According to vdW-DF-cx, K$_3$Ta$_2$AsS$_{11}$ (space group Cc) has a cell parameter a of 14.274 Å, a unit cell dimension b of 12.407 Å, a lattice parameter c of 9.409 Å and a ∠(a, c) of 99.78 degrees.

At the HSE06+D3 level, CsCl-type ZrRu shows a cell parameter a of 3.205 Å. Measurements on ZrRu (Pm-3m) find a = 3.253 Å (diffraction).

At the MS2 level, Tb$_4$GaSbS$_9$ (space group Aea2) shows a cell parameter a of 13.474 Å, a unit cell dimension b of 13.774 Å and a lattice parameter c of 14.085 Å. In the lab, it shows a = 13.53, b = 13.85, c = 14.05 Å (293 K, diffraction, on the paper's own axes).

At the B3LYP level, vacancy-ordered double perovskite rubidium hexabromostannate (space group Fm$\bar{3}$m) shows a cell parameter a of 11.151 Å. In experiments on it, a = 10.6 Å (J1_1 (K2PtCl6 type), diffraction).

At the HSE06+D3 level, orthorhombic silver sulfate shows a cell parameter a of 5.729 Å, a unit cell dimension b of 10.505 Å and a lattice parameter c of 12.588 Å. In the lab, Ag2SO4 (Fddd) shows a = 5.796, b = 10.224, c = 12.667 Å (diffraction, on the paper's own axes).

According to r2SCANh, tetragonal barium titanate has a cell parameter a of 3.959 Å and a lattice parameter c of 4.115 Å. Experimentally, it has a = 3.992, c = 4.038 Å (tetragonal perovskite, 300 K, high-resolution XRD).

According to HSE06+D3, hexagonal phosphorus pentoxide (space group R3c) has a cell parameter a of 10.018 Å and a lattice parameter c of 13.400 Å. Experimentally, P4O10 (R3c) has a = 10.229, c = 13.526 Å (diffraction).

According to BLYP, Ti$_3$O$_5$(OH)$_2$ (hydrogen trititanate) (space group C2/m) has a cell parameter a of 16.703 Å, a unit cell dimension b of 3.778 Å, a lattice parameter c of 9.674 Å and a ∠(a, c) of 99.96 degrees.